tetragonal La2NiPd3Sn4 (P-4m2) by DFT-r2SCAN → resistivity times mean free path along worst axis 24.2 ×10⁻¹⁶ Ω m²
monoclinic NaSn2SbCl8 (P2/m) by r2SCAN+rVV10 → calculated band gap 2.2 eV
tetragonal CaMg4In2 (P42/mnm) by DFT-r2SCAN → absorption of a small sphere in water (400 to 700 nm) 13 μm²/μm³, absorption of a small sphere in water (700 to 1350 nm) 3.3 μm²/μm³
monoclinic AgZnNiF6 (C2/c) by r2SCAN+U → field gradient Vzz (Ni) 2.13 ×10²¹ V/m², field gradient's asymmetry (Ni) 0.17, quadrupole coupling size (Ni) 8.36 MHz, highest NQR line (Ni) 4.20 MHz
orthorhombic La3In3Al2 (Cmcm) by DFT-r2SCAN → resistivity times mean free path along worst axis 83.4 ×10⁻¹⁶ Ω m², spin polarisation of current 11 %
double perovskite Cs2AgAsCl6 (Fm-3m) by r2SCAN + SOC → valence spin splitting 0.00 meV, valence spin splitting coefficient α 0.00 eV Å, conduction spin splitting 0.00 meV, conduction spin splitting coefficient α 0.00 eV Å
hexagonal Y3CuGa3Sn2 (P-62m) by DFT-r2SCAN → energy of formation -0.6 eV per atom
trigonal KBiSnI6 (P312) by r2SCAN+rVV10 shifted to the HSE06 gap → refractive index at 589 nm (across c) 2.56, refractive index at 589 nm (along c) 2.50
tetragonal Rh6IrPt (P4/mmm) by DFT-r2SCAN → width of hyperbolic range 0.00 eV, mean interband ε2 from 800 to 2500 nm 74
tetragonal Sc5Co2Ni (I4/mcm) by DFT-r2SCAN → net moment 0.0 μB per atom
cubic NaAg3ZrTe4 (P-43m) by DFT-r2SCAN → r2SCAN gap without the coupling 1.88 eV
bcc Cr by DFT-r2SCAN → bulk over shear modulus 0.88, longitudinal sound speed 6.37 km/s, transverse sound speed 4.28 km/s, mean sound speed 4.68 km/s, Debye temperature 592 K, minimum lattice thermal conductivity 1.5 W/(m K) [experiment: longitudinal speed of sound = 6.608 km/s (polycrystal, 293 K), transverse speed of sound = 4.03 km/s (polycrystal, 293 K), Debye temperature = 630 K (low-temperature value)]
tetragonal HfTiCu (P4/mmm) by DFT-r2SCAN → states at Fermi level with spin-orbit coupling 0.43 per eV per atom, cohesive energy with spin-orbit coupling 4.97 eV/atom
orthorhombic Ba2MgSbAs (Cmc21) by r2SCAN+rVV10 → energy of formation -1.2 eV per atom
monoclinic CaN2F2 (C2/m) by r2SCAN+rVV10 → calculated least direct gap slope with log volume 0.05 eV, hydrostatic bulk modulus 11.9 GPa
rhombohedral Ca2LaIr9 (R-3m) by DFT-r2SCAN → mean Bader basin volume (Ca) 12.3 Å³, mean Bader basin volume (La) 18.8 Å³, mean Bader basin volume (Ir) 19.0 Å³
Cs3SrMn2Cl9 (P-3m1) by r2SCAN+U+rVV10 → electron mass (in the ab plane) 4.7 m_e, electron mass (along c) 28 m_e
Rb4PbO4 (P-1) by DFT-HSE06 → calculated band gap 3.1 eV
Ta10Ga6C (P-31m) by DFT-r2SCAN → nearest neighbours (Ta–C) 2.24 Å, nearest neighbours (Ta–Ta) 2.63 Å, nearest neighbours (Ta–Ga) 2.68 Å
monoclinic C8H13NO6 (P21) by r2SCAN+rVV10 → electron density of states mass 19 m_e, effective density of conduction states at 300 K 2.1e+21 per cm³, distance to the next conduction band 0.00 eV, hole mass 26 m_e, hole density of states mass 15 m_e, effective density of valence states at 300 K 1.4e+21 per cm³
orthorhombic AgBF4 (Pnma) by DFT-r2SCAN → mean Bader basin volume (Ag) 18.5 Å³, mean Bader basin volume (B) 1.0 Å³, mean Bader basin volume (F) 12.8 Å³
trigonal AcGeMoO6 (P312) by r2SCAN+U → energy above hull 35 meV/atom, density 6.63 g/cm³, formation energy with spin-orbit coupling -2.546 eV/atom
tetragonal Ni9Ga2Ge (P4/mmm) by DFT-r2SCAN → log moment slope with log volume 1.22, hydrostatic bulk modulus 206 GPa
trigonal InAlRuO6 (P-31c) by DFT-r2SCAN → quadrupole coupling size (Al) 0.629 MHz, highest NQR line (Al) 0.189 MHz, field gradient Vzz (Ru) 3.14 ×10²¹ V/m², field gradient's asymmetry (Ru) 0.00, quadrupole coupling size (Ru) 34.9 MHz, highest NQR line (Ru) 10.5 MHz
rock-salt NaCl by DFT-r2SCAN → mean electron mass 0.41 electron masses
Lu3TaO7 (P-1) by r2SCAN + SOC → valence spin splitting 0.00 meV, valence spin splitting coefficient α 0.00 eV Å, conduction spin splitting 0.00 meV, conduction spin splitting coefficient α 0.00 eV Å
tetragonal SrRhCuSb2 (P4/nmm), Sb-121 Mossbauer data by DFT-r2SCAN → mean isomer shift against InSb 1.24 mm/s
ScCoIn5 (P4/mmm) by DFT-r2SCAN → states at the Fermi level per eV per atom of its element (Sc 3d) 0.56, states at the Fermi level per eV per atom of its element (Co 3d) 0.76, states at the Fermi level per eV per atom of its element (In 5s) 0.035, states at the Fermi level per eV per atom of its element (In 5p) 0.19
Ti4C2BiSb (P-6m2) by DFT-r2SCAN (remark: metallic, and in good metals electrons carry most of the heat) → bulk over shear modulus 2.77, longitudinal sound speed 5.18 km/s, transverse sound speed 2.55 km/s, mean sound speed 2.87 km/s, Debye temperature 343 K, minimum lattice thermal conductivity 0.92 W/(m K)
tetragonal AgIn2Ga9 (P4/mmm) by DFT-r2SCAN → colour CIELAB (L*) 95, colour CIELAB (a*) -1, colour CIELAB (b*) 0.00, colour CIELAB (C*) 1
orthorhombic BaHfTe3 (Pnma) by r2SCAN shifted to the HSE06 gap + SOC → refractive index at 589 nm (along a) 3.47, refractive index at 589 nm (along b) 3.61, refractive index at 589 nm (along c) 3.82
tetragonal Li2UNpN4 (I-4m2) by DFT-r2SCAN → hole mass (in the ab plane) 5.5 m_e, hole mass (along c) 13 m_e